TaVC2 in P-6m2
functional: WC
mean density of states in a window of roughly ±0.2 eV centred on EF: 0.567 states/eV per atom
mean Fermi velocity ⟨vF⟩: 4.457 10⁵ m/s

CsCl-type ZrZn
functional: PET-OMat-S (machine-learned potential)
formation energy: -0.3 eV per atom

AgCuIn2Se4 in Aem2
functional: PBE
ΔE vs. I-4 order: 27.23 meV/atom

cinnabar mercuric telluride
functional: r2SCAN
lowest optical phonon frequency at Γ (imaginary shown as negative): 21.08 cm⁻¹

body-centered tetragonal zinc(II) oxide, under uniaxial strain of -1% in the [001] direction
functional: RPBE
atomic volume: 13 Å3/atom
observed: unstrained ZnO (P63mc): volume 11.90 Å³/atom (293 K, diffraction)

hafnium orthosilicate (HfSiO4) in C2
functional: PBE
average of the 4 shortest interatomic distances from the Hf site: 1.952 Å

Ni4TiSnO8 in F-43m
functional: HSE06
remark: not the ground state
total magnetic moment per atom: 0.6 μB/atom

ordered AgCl0.8Br0.2 in I4/mmm
functional: GFN1-xTB (tight binding)
remark: without LO-TO splitting
maximum zone-center phonon frequency (no LO-TO splitting): 201 cm⁻¹

ZrTa4C5 in R-3m
functional: PBEsol
mean density of states in a window of roughly ±0.2 eV centred on EF: 0.281 states/eV per atom

CoAuGeSi in Pmn21
functional: PBEsol
lattice constant a: 3.571 Å
unit cell dimension b: 5.481 Å
unit cell dimension c: 5.979 Å
calculated density: 10.12 g/cc
average nearest-neighbor distance: 2.372 Å
minimum first-shell coordination distance d_min of Au: 2.365 Å

β-Ge3N4 in P63/m
functional: PBEsol
atomic volume: 13 Å3/atom

PdNi3SiGe3 in Pm
functional: PBEsol
atomic volume: 14 Å3/atom